tetragonal Ru-Rh-In compound RuRh₂In₃ (P4/mmm); optPBE-vdW; average volume per atom 17.1 Å³/atom
rhombohedral LaYScAlO₆ (R3), [11-20] axis strained uniaxially by -1.5%; GGA-PBEsol; ΔE vs. the undeformed cell 2.029 meV atom⁻¹; uniaxial tensile stress (negative in compression) -3.362 GPa
tetragonal CsCuBr₃ (cesium copper tribromide) (I4/mmm); HSE06; formation energy from the elements -1.08 eV/atom
tetragonal lanthanum iron germanide LaFeGe₃ (I4mm); r²SCAN; average volume per atom 18.7 Å³/atom; vs lab value: volume = 19.01 Å³/atom (295 K, diffraction)
orthorhombic Co₄SSe₂Te (C222); PET-OMat-S (machine-learned potential); lowest optical-branch frequency at the BZ center (negative for an imaginary mode) -92.03 cm⁻¹
trigonal magnesium cobalt fluoride MgCo₂F₆ (P-31m); CHGNet 0.3.0 (machine-learned potential) (remark: doubtful: it relaxed to a cell whose proportions differ from the given one's by over 8%); polycrystalline shear modulus in the Voigt-Reuss-Hill approximation 20.45 GPa; VRH Young's modulus 55.04 GPa; elastic constant C11 87.45 GPa; elastic constant C12 49.66 GPa; elastic constant C13 47.88 GPa; elastic constant C33 73.00 GPa
Te2As2Se (R-3m); LAK; theoretical minimum direct energy gap 0.684 eV
cubic cobalt iridium nitride Co₃IrN (Pm-3m); r²SCAN-L; net spin moment 1.06 μ_B/atom
1T''-VTe2 (C2/m), +2% biaxial strain in the (010) plane; r²SCAN+D3(BJ); theoretical energy gap 0.00 eV
tetragonal CaPd₂GeSi (P4/nmm); r²SCAN; incompressibility 106 GPa
orthorhombic In₂B₂N₃As (Imm2); SCAN0; theoretical energy gap 1.50 eV
trigonal Nb₃TiC₂N₂ (P3m1); PET-OMat-S (machine-learned potential); lowest optical-branch frequency at the BZ center (negative for an imaginary mode) 94.47 cm⁻¹
orthorhombic indium gallium aluminum nitride In₂GaAlN₄ (Amm2); LDA (remark: doubtful: it includes the strain energy of another functional's geometry); formation energy from the elements -0.63 eV/atom
hexagonal cobalt nickel silicide CoNiSi (P6₃/mmc), in the unit cell of CoPdSi; revTPSS; electronic density of states near the Fermi level (within about 0.2 eV) 0.847 states/eV per atom; largest atomic spin magnetic moment 0.001 Bohr magnetons
Fe2PtAl3 (P4/mmm), -1% uniaxial strain along [100]; r²SCAN; average volume per atom 12.3 Å³/atom
hexagonal lead cadmium selenide PbCdSe₂ (P6₃mc), [11-20] axis strained uniaxially by -3%; r²SCAN; orientationally averaged effective hole mass (harmonic average) 0.348 m_e; ΔE vs. the undeformed cell 3.012 meV atom⁻¹; uniaxial tensile stress (negative in compression) -1.029 GPa
orthorhombic Cd₄Hg₂SeSTe₄ (C222), (001) in-plane biaxial strain of +0.5%; GGA-PBEsol; average volume per atom 31.7 Å³/atom
Li3SbO4 (P-43n); MACE-MPA-0 (machine-learned potential); formation energy from the elements -1.82 eV/atom
tetragonal La₂PdZnAs₂O₂ (P-4m2); WC; electronic density of states near the Fermi level (within about 0.2 eV) 0.442 states/eV per atom
orthorhombic Hf-Ga compound Hf₂Ga₃ (Cmcm); SevenNet-0 (machine-learned potential); formation energy from the elements -0.41 eV/atom
tetragonal Ba₂ZrS₂Te₂ (I4/mmm), uniaxial ε_[001] = +3%, ε_⊥ = 0; PBE0-1/3; theoretical energy gap 1.76 eV
trigonal Hg₃Cd₃SSe₅ (P3m1); r²SCAN; incompressibility 52 GPa
cubic Mn-Cu compound MnCu₃ (Pm-3m); PBEsol+DMFT (remark: not the ground state); largest long-lived d-shell local moment in the paramagnetic state 3.644 Bohr magnetons; maximum instantaneous local moment of a d shell 3.751 Bohr magnetons
tetragonal CSe₂ (carbon diselenide) (P4₂/mnm); PET-OMAD-S+D3(BJ) (machine-learned potential); elastic constant C44 3.70 GPa; ν_H 0.220
tetragonal sodium lithium mercury telluride NaLiHgTe₂ (I-4m2); r²SCAN (remark: without LO-TO splitting); highest-frequency Γ mode without LO–TO splitting 268 cm⁻¹
rhombohedral Ag-Cu-In compound AgCu₂In₄ (R-3m); PET-OMat-S (machine-learned potential); average volume per atom 21.6 Å³/atom
tetragonal Rh-Cu-Al compound RhCu₃Al₄ (P4/mmm); rMS-RPBEl (remark: doubtful: it includes the strain energy of another functional's geometry); formation energy from the elements -0.46 eV/atom
CaPbSeO6 (P312); HSE06; average volume per atom 13.2 Å³/atom
Sr2TeSe2 (I4/mmm), at 4 GPa; GGA-PBEsol; electron effective mass 0.31 m_e
orthorhombic NOBr (nitrosyl bromide) (Pnma); rVV10; polycrystalline shear modulus in the Voigt-Reuss-Hill approximation 5.18 GPa; VRH Young's modulus 13.81 GPa; ν_H 0.334
orthorhombic GeSi₅ (Fmm2), in the unit cell of SnSi₅; GW (G0W0@r²SCAN); theoretical minimum direct energy gap 0.751 eV
trigonal W₂MoSe₄Te₂ (P3m1), (0001) in-plane biaxial strain of +1.5%; HSE06+D3; strain perpendicular to the (0001) plane -0.527 %